Simulation summary

WC gives orthorhombic titanium silicide TiSi (space group Cmmm, orthorhombic) a density of states within about 0.4 eV of the Fermi level of 0.624 states/eV per atom.
DFT (PBE) gives a sheet of PbC2O4 (space group P-1) (2 layers) an electron affinity of 2.8 eV.
DFT (r2SCAN) predicts that a neutral Se monovacancy (V(Se)) in trigonal GeSSe (space group P3̄m1, trigonal) (54-atom cell, from the pure elements) (remark: doubtful: it includes the strain energy of another functional's geometry) has a formation energy of 0.4 eV.
DFT (PBEsol) predicts that 3R-NbSe₂ has a density of states within about 0.2 eV of the Fermi level of 0.865 states/eV per atom and a mean Fermi velocity of 2.644 10⁵ m/s.
HSE06@PBE predicts that the (11-20) surface of MgCd2O3 (space group P3m1) (3.4 Å film) has a computed smallest direct gap of 3.139 eV.
DFT (PBEsol) gives Ga incorporated on the Cd sublattice (Ga(Cd)) (next to 1 S and 3 Se) in trigonal ordered CdS₀.₅Se₀.₅ (space group P3m1, trigonal) (25% Ga) a lattice constant a of 4.276 Å, a lattice constant c of 13.09 Å and a mean distance from the doped site to its 4 nearest neighbours of 2.495 Å.
optB86b-vdW gives an isolated sheet of hexagonal SSeTa (space group P6₃mc, hexagonal) (4 layers) a density of states within about 0.2 eV of the Fermi level of 0.769 states/eV per atom.
DFT (r2SCAN) predicts that a neutral P monovacancy (V(P)) (next to 2 B) in monoclinic Al₅B₂P₇ (space group Cm, monoclinic) (28-atom cell) has a net spin moment of the cell of 1.002 μB and a largest spin moment on one atom of 0.161 μB.
DFT (PBEsol) predicts that P incorporated on the O sublattice (P(O)) in orthorhombic N₂OSi₂ (space group Cmc2₁, orthorhombic) (16.7% P) has a lattice constant a of 9.154 Å, a lattice constant b of 5.502 Å, a lattice constant c of 4.861 Å, a mean distance from the doped site to its 2 nearest neighbours of 2.190 Å and a change in volume per atom of 1.992 %.
DFT-LDA predicts that a neutral O vacancy in L-SbOF (space group Pnma) (24-atom cell) has a computed widest gap near the Fermi level of 1.458 eV and a computed gap between filled and empty levels of 1.458 eV.
DFT (PBEsol) predicts that the (010) surface of monoclinic AgF₄H₂Na (space group C2/m, monoclinic) (5.3 Å film) has an electron affinity of 2.9 eV.
PET-OMAD-S+D3(BJ) (machine-learned potential) gives a sheet of SnSSe (space group C2/m) (2 layers) a cleavage energy of 0.5 J/m2.
PET-OMat-S (machine-learned potential) gives orthorhombic GeSiW (space group Pmmn, orthorhombic) (remark: without LO-TO splitting) a highest zone-center phonon of 402 cm-1.
MACE-MPA-0 (machine-learned potential) gives an isolated sheet of ordered SnSe₀.₅S₀.₅Te an energy of mixing from SnSeTe and SnSTe as such sheets of -0.090 meV/atom.
AM05 predicts that the (110) surface of tetrataenite (FeNi) (3.5 Å film) (remark: doubtful: it includes the strain energy of another functional's geometry) has a surface energy of 3.1 J/m2.
PBEsol0 gives In incorporated on the Si sublattice (In(Si)) (next to 4 Si) in cubic ordered Si₀.₆₂₅Ge₀.₃₇₅ (space group P4̄3m, cubic) (20% In) (remark: doubtful) a net spin moment of the cell of 0.110 μB and a largest spin moment on one atom of 0.014 μB.
DFT (PBEsol) predicts that a sheet of TaMoSe4 (space group Cm) (1 layer) (remark: doubtful: it includes the strain energy of another functional's geometry) has a formation energy of -0.7 eV/atom.
PBE+D3(BJ) predicts that a sheet of Ti5AlI2 (space group I4/mmm) (2 layers) has a mean distance to the nearest neighbour of 2.793 Å, a height between the outermost atoms of 19.35 Å and a mean spacing of the layers of 11.06 Å.
r2SCANh predicts that a neutral Ga monovacancy (V(Ga)) (site 4 of 4) in trigonal ordered GaSb₀.₂₅As₀.₇₅ (space group P3m1, trigonal) (32-atom cell) has a computed gap between filled and empty levels of 0.000 eV.
vdW-DF-cx predicts that Bi incorporated on the Hf sublattice (Bi(Hf)) (site 4 of 5) in trigonal ordered HfS₁.₂Se₀.₈ (space group P3m1, trigonal) (1 in 15) (remark: doubtful: it includes the strain energy of another functional's geometry) has a substitution energy of 4.9 eV.
rev-vdW-DF2 gives wurtzite SiGe (space group P63mc) a volume of 22 Å³/atom.
PBE+D3(BJ) gives a sheet of Hf2ZrS4Se2 (space group C2/m) (1 layer) a computed smallest direct gap of 0.911 eV.
DFT-LDA gives an isolated sheet of orthorhombic molybdenum vanadium sulfide MoVS₄ (space group Pmmn, orthorhombic) (2 layers) a work function of 6.2 eV.
RPBE gives hexagonal RhCo intermetallic (space group P6̄m2, hexagonal) a magnetic moment of 1.3 μB/atom.
DFT (r2SCAN) predicts that hexagonal titanium palladium germanide TiPdGe (space group P6̄2m, hexagonal) has a lattice constant a of 6.595 Å and a lattice constant c of 3.721 Å. Experimentally, TiPdGe (P-62m) has a = 6.603, c = 3.7 Å (X-ray diffraction).
DFT (PBEsol) gives W incorporated on the Hf sublattice (W(Hf)) in rhombohedral calcium hafnium arsenide CaHfAs₂ (space group R3̄m, rhombohedral) (under -0.5% of biaxial strain in the (0001) plane ({111} on the underlying cubic axes), 1 in 7) a density of states within about 0.4 eV of the Fermi level of 0.299 states/eV per atom.
DFT (PBEsol) gives the (010) surface of CoNi3Si2 (space group P21/m) (3.7 Å film) a work function of 4.8 eV.
DFT-LDA predicts that a sheet of NbWS4 (space group C2/m) (1 layer) has a work function of 6.1 eV.
vdW-DF-C09 gives Sb incorporated on the Mo sublattice (Sb(Mo)) (site 4 of 4) in trigonal MoSSe (space group P3m1, trigonal) (8.33% Sb) (remark: doubtful) a net spin moment of the cell of 0.320 μB and a largest spin moment on one atom of 0.116 μB.
DFT (PBE) predicts that trigonal hafnium zirconium carbide Hf₂ZrC₃ (space group P3̄m1, trigonal) has a formation energy of -1.0 eV/atom.
PBE+D3(BJ) predicts that a sheet of 3R-TaS2 (space group R3m) (2 layers) has a mean distance to the nearest neighbour of 2.470 Å, a height between the outermost atoms of 9.127 Å and a mean spacing of the layers of 5.984 Å.
DFT (PBE) gives orthorhombic ordered In₀.₅Ga₀.₅P₀.₇₅As₀.₂₅ (space group Amm2, orthorhombic) a computed band gap of 0.4 eV.